Calculated properties

At the r2SCAN meta-GGA level, sodium hexafluorophosphate (Fm-3m) shows a calculated direct gap Eg^dir of 8.40 eV.
According to r2SCAN+U, uranyl chloride (C2/m) has a calculated direct gap Eg^dir of 2.39 eV.
At the HSE06 hybrid DFT level, SnTl4SBr4 (Pm) shows a calculated direct gap Eg^dir of 2.09 eV.
At the r2SCAN meta-GGA level, HfZnN2 (P2/m) shows a calculated direct gap Eg^dir of 1.95 eV.
At the DFT (PBE) level, AlInMgS4 (I-4) shows a calculated direct gap Eg^dir of 2.53 eV.
According to HSEsol, AuLi3S2 (Ibam) has a calculated direct gap Eg^dir of 2.58 eV, a calculated band gap with SOC of 2.39 eV, a density ρ of 4.69 g/cc and an energy above the lowest-energy combination of other phases of -8 meV per atom.
At the HSE06 hybrid DFT level, chalcopyrite GaSb0.5As0.5 shows a calculated direct gap Eg^dir of 0.97 eV. As measured, GaSb0.5As0.5 (alloy, F-43m) has a band gap of 0.81 eV.
At the HSE06 hybrid DFT level, Ba3SbBr3 (Pm-3m) shows a calculated direct gap Eg^dir of 1.55 eV.
According to HSE06 hybrid DFT, Hg2MoO5 (P-1) has a calculated direct gap Eg^dir of 3.09 eV.
According to HSE06 hybrid DFT, chalcopyrite silver aluminum selenide (I-42d) has a calculated direct gap Eg^dir of 2.30 eV, a density ρ of 4.90 g/cc and an energy above the lowest-energy combination of other phases of -75 meV per atom. As measured, it has a band gap of 2.55 eV and a density of 5.07 g/cm³ (chalcopyrite, X-ray).
At the HSE06 hybrid DFT level, BiMg2K2Sb (P4mm) shows a calculated direct gap Eg^dir of 1.48 eV.
At the HSE06 hybrid DFT level, NbSeCl3 (P2/c) shows a calculated direct gap Eg^dir of 1.94 eV.
According to r2SCAN meta-GGA, Rb2VO6As (P21) has a calculated direct gap Eg^dir of 3.23 eV.
According to r2SCAN meta-GGA, CuNa2PO4 (Pc) has a calculated direct gap Eg^dir of 1.61 eV.
At the r2SCAN meta-GGA level, Nb3NaO6 (C2/m) shows a calculated direct gap Eg^dir of 0.45 eV.
According to HSE06 hybrid DFT, PbTeBr6 (R-3) has a calculated direct gap Eg^dir of 2.03 eV.
According to HSE06 hybrid DFT, NaLaO2 (Pnma) has a calculated direct gap Eg^dir of 5.57 eV.
According to r2SCAN+U, TiMgLi2O4 (Imm2) has a calculated direct gap Eg^dir of 2.60 eV.
At the HSE06 hybrid DFT level, TaCd2LuO6 (P21/c) shows a calculated direct gap Eg^dir of 4.07 eV, a density ρ of 8.93 g/cc and an energy above the lowest-energy combination of other phases of 22 meV per atom.
At the r2SCAN+U level, RbFe(O2)(S2O6) (P2/m) shows a calculated direct gap Eg^dir of 1.11 eV.
At the r2SCAN+rVV10 level, Ba2Mn2SbAs3 (Imm2) shows a calculated direct gap Eg^dir of 0.40 eV.
According to HSE06 hybrid DFT, SnY2Na2Te5 (R3m) has a calculated direct gap Eg^dir of 2.24 eV.
According to HSE06 hybrid DFT, GaAgP2S6 (P-31c) has a calculated direct gap Eg^dir of 2.18 eV.
According to HSE06 hybrid DFT, PdCu2Cl4 (C2/m) has a calculated direct gap Eg^dir of 1.47 eV.